Calculated properties

Task: estimate the HSE result for LaAl2SiSn (P3m1).
Answer: calculated band-gap energy 0.00 eV

Task: estimate the HSE result for Pb3SnO6 (R-3).
Answer: calculated direct band gap 2.451 eV

Q: What does HSE give for V₆CoPd (Pm3̄)?
A: The calculated band-gap energy is 0.00 eV.

Q: What does r²SCAN give for ordered In₀.₈Al₀.₂As (Imm2)?
A: The mean atomic volume is 27.2 Å^3/atom.

Q: What does PET-MAD-S 1.6 (machine-learned potential) give for NiAs-type aluminium arsenide (remark: without LO-TO splitting)?
A: The highest-frequency Γ mode without LO–TO splitting is 387 cm-1.
In the lab, AlAs (zinc blende, F-43m) shows a highest zone-centre phonon of 363 cm⁻¹ (Raman).

Q: What does r²SCAN give for Mg2NiAg (P4/mmm)?
A: The E_form is -0.15 eV atom⁻¹.

Q: What does HSE give for Mg₂ZnCdPt₂O₈ (Imm2) (+1% uniaxial strain along [010])?
A: The calculated band-gap energy is 2.72 eV.

Q: What does r²SCAN give for MoZn₈ (I4/mmm) (on the lattice of MoPd8)?
A: The average nearest-neighbor distance ⟨dNN⟩ is 2.723 Å and the mean distance d_avg of the 12 nearest atoms from the Zn site is 2.757 Å.

Task: estimate the r2SCAN+D3(BJ) result for AlSeCl7 (P1) (at 4 GPa).
Answer: maximum first-shell Se–neighbour separation r_max 2.164 Å and relative volume change -16.30 %

Task: estimate the GGA-PBEsol result for Sc2MoB6 (P6/mmm) (remark: without LO-TO splitting).
Answer: highest-frequency Γ mode without LO–TO splitting 869 cm-1

Task: estimate the BEEF-vdW result for D022 tantalum trialuminide (I4/mmm) (+2% biaxial strain in the (001) plane, other dimensions held).
Answer: lowest optical phonon frequency at Γ (imaginary shown as negative) 151.7 cm-1

Q: What does HSE give for LaNbS₄ (P2/c)?
A: The calculated band-gap energy is 1.69 eV.

Q: What does GGA-PBEsol give for ordered Hf₀.₂₅Zr₀.₇₅Ga (Cm)?
A: The E_form is -0.66 eV atom⁻¹.

Task: estimate the LDA result for HfRh2Cu (Fm-3m).
Answer: mean atomic volume 14.2 Å^3/atom

Task: estimate the GGA-PBEsol result for Ca₄ZnO₅ (I4) (+3.6% shear strain between [001] and [110]) (remark: without LO-TO splitting).
Answer: highest-frequency Γ mode without LO–TO splitting 440 cm-1

Q: What does r2SCAN+D3(BJ) give for sulfurous oxychloride (P2₁/m) (at 4 GPa)?
A: The calculated band-gap energy is 3.11 eV.

Q: What does HSE06+D3(BJ) give for LuBrI2 (P21/m) (+1.5% biaxial strain in the (010) plane)?
A: The mean atomic volume is 35.1 Å^3/atom.

Task: estimate the r²SCAN result for HfTa (Fd3̄m).
Answer: mean atomic volume 19.8 Å^3/atom

Q: What does MACE-MPA-0 (machine-learned potential) give for Ce2Ru2Zn (Immm)?
A: The mean atomic volume is 20.1 Å^3/atom.

Q: What does GGA-PBEsol give for Zr₂Ru (I4/mmm)?
A: The incompressibility is 150 GPa.

Q: What does GGA-PBEsol give for Mg₆ZnO₇ (I4/mmm)?
A: The mean atomic volume is 9.4 Å^3/atom.

Q: What does vdW-DF give for Ga5Al3N8 (R3m)?
A: The calculated direct band gap is 2.496 eV.

Task: estimate the rVV10 result for ordered GaTe₀.₂₅S₀.₇₅ (P3m1) (remark: without LO-TO splitting).
Answer: highest-frequency Γ mode without LO–TO splitting 316 cm-1

Q: What does vdW-DF3-opt1 give for Mg₄AuGa (I422)?
A: The mean atomic volume is 19.9 Å^3/atom.